DFT results

Crystal & Symmetry & Case & Functional & Remark & Computed lowest direct band-gap energy E$_{dir}$ [eV] & lab value \\
\hline
Li2ThBr6 & P-31m & - & SCAN & - & 4.510 & - \\
Ga$_{4}$CO$_{4}$ & I-4 & - & GW (G0W0@HSE06) & - & 4.337 & - \\
InAl$_{2}$SbAs$_{2}$ & Cm & - & PBEsol+D3(BJ) & - & 0.707 & - \\
RbHBrI & Pm & same cell size and shape as CsHBrI & LDA & - & 3.360 & - \\
La4Se3SCl4 & Pm & -1.2% biaxial strain in the (001) plane & LDA & - & 1.216 & - \\
KAlSiO$_{4}$ & I-4 & - & HSE06 & - & 6.375 & - \\
Cu$_{2}$CdGeTe$_{4}$ & I-42m & same cell size and shape as Cu$_{2}$ZnGeTe$_{4}$ & LMBJ & - & 0.504 & - \\
fergusonite lutetium orthotantalate & C2/c & -2.4% biaxial (001) strain at constant perpendicular cell length & r2SCAN50+SOC & - & 9.204 & - \\
LiIrSe2 & No. 166 & +3% equibiaxial strain in (11-20) & mTASK & - & 1.696 & - \\
TaIrSi & F-43m & -2.25% biaxial (001) strain at constant perpendicular cell length & evGW0@r2SCAN & - & 1.968 & - \\
Ca2CdWO6 & R3 & - & SCAN+rVV10 & - & 3.674 & - \\
CsAuCdSe$_{2}$ & Cmme & -0.75% (001) biaxial strain & RS-DDH & - & 3.417 & - \\
BaAgO$_{2}$ & Cmmm & - & HSE12 & doubtful & 0.855 & - \\
Pb$_{2}$SeTe & I-42d & - & r2SCAN & - & 0.773 & PbSe0.5Te0.5 (alloy, Fm-3m): band gap 0.3 eV (300 K, optical gap) \\
BaB$_{2}$TiO$_{6}$ & R-3 & same cell size and shape as BaB$_{2}$HfO$_{6}$ & r2SCANh & - & 3.528 & - \\
KAgF$_{6}$ & R-3m & under 1.5 GPa pressure & GLLB-SC & - & 3.066 & - \\